Computed values

crystal & space group & system & theory & formation enthalpy [eV atom⁻¹] & experiment \\
\hline
orthorhombic Pr2ZnGe4 & Pnma & - & DFT-PBEsol & -0.6 & - \\
tetragonal TlIn3Te4 & I422 & - & DFT-r2SCAN & -0.4 & - \\
orthorhombic CuAuSi3 & Pmma & nonmagnetic calculation & DFT-r2SCAN & 0.0 & - \\
hexagonal Ti5Sn3O & P63/mcm & - & r2SCAN+rVV10 & -1.0 & - \\
monoclinic TlBi & P21/m & - & r2SCAN+rVV10 & 0.0 & - \\
trigonal Ba3Ti3O6(BO3)2 & P31m & - & DFT-r2SCAN & -3.2 & - \\
monoclinic RbNi2P2 & C2/m & - & DFT-r2SCAN & -0.6 & - \\
triclinic HgIn2O2IBr2 & P-1 & - & r2SCAN+rVV10 & -1.2 & - \\
rhombohedral Cs3Mg3TaW3O16 & R3c & - & r2SCAN+U & -2.6 & - \\
BaGe2O5 & Pbam & - & DFT-HSE06 & -1.9 & - \\
Sr7LaBi6Br2 & Fm-3m & - & r2SCAN+rVV10 & -1.3 & - \\
rhombohedral calcium zirconium borate & R-3 & - & DFT-r2SCAN & -3.2 & - \\
orthorhombic Sc4As2Se3 & Immm & - & DFT-r2SCAN & -1.8 & - \\
SrCaZnP2 & Cmc21 & - & DFT-r2SCAN & -1.1 & - \\
hexagonal LaCu3Sc2O6 & P-62m & - & DFT-r2SCAN & -2.5 & - \\
rhombohedral YSnS2 & R-3m & - & r2SCAN+rVV10 & -1.4 & - \\
tetragonal Li2Ti3Pd2AuIn3 & I4mm & - & HSEsol & -0.5 & - \\
cubic YPd3S4 & Pm-3n & - & DFT-r2SCAN & -1.0 & - \\
tetragonal magnesium bromide & P42/mnm & - & DFT-HSE06 & -1.6 & MgBr2 (P-3m1): formation enthalpy = -524.2 kJ/mol (powder, 298 K, solution calorimetry) \\
tetragonal tantalum disilicide & I4/mmm & - & DFT-PBEsol & -0.5 & TaSi2 (hexagonal, P6222): formation enthalpy = -28.5 kcal/mol (298 K) \\
orthorhombic NbReTe4 & Pmma & - & r2SCAN+rVV10 & -0.3 & - \\
trigonal LiMg2N2 & P-3m1 & - & DFT-r2SCAN & -0.5 & - \\
LiAlSn3 & P-4m2 & - & r2SCAN+rVV10 & -0.1 & - \\
rhombohedral ThHf8Se18 & R-3m & - & r2SCAN+rVV10 & -1.6 & - \\
GeS & P21/m & - & optB86b-vdW & -0.3 & GeS (Pnma): formation enthalpy = -69 kJ/mol, or -0.358 eV/atom (298 K) \\
tetragonal Rb2TaNbO6 & I4mm & - & DFT-r2SCAN & -2.8 & - \\
rhombohedral GaAlTe2 & R3m & - & HSE06+D3 & -0.4 & - \\
trigonal TlPd2Se3 & P-3m1 & - & r2SCAN+rVV10 & -0.4 & - \\
Co4Ni4Cu & I4/mmm & - & DFT-r2SCAN & 0.0 & - \\
Ba3GaN3 & P63/m & - & DFT-r2SCAN & -0.7 & - \\
orthorhombic Na5Sb & Pmmn & - & DFT-r2SCAN & -0.3 & - \\
rhombohedral Nb2CN & R-3m & - & DFT-r2SCAN & -0.9 & - \\